crystal, space group, system, theory, remark, result, expt.
In3GaAl4As8, Pm, "S substituting for As (site 6 of 8), 1 in 16", DFT (PBEsol), -, calculated widest gap near the Fermi level 0.567 eV; calculated gap between filled and empty levels 0.000 eV, -
CsMgAgSe2, #12, "neutral vacant Ag site, 30-atom simulation cell", HSE06 hybrid DFT, -, calculated widest gap near the Fermi level 1.588 eV; calculated gap between filled and empty levels 1.347 eV; net spin moment of the cell 1 μB; largest spin moment on one atom 0.282 μB, -
MgO2, Pa-3, "B substituting for O, 12.5% B", PBEsol+D3(BJ), doubtful, calculated widest gap near the Fermi level 0.673 eV, "MgO2 (Pa-3): optical gap = 4.41 eV (nanostructure, UV-Vis absorption)"
Ga3N2P, #146, -, DD-r²SCANH, -, calculated widest gap near the Fermi level 1.234 eV; calculated gap between filled and empty levels 1.234 eV, -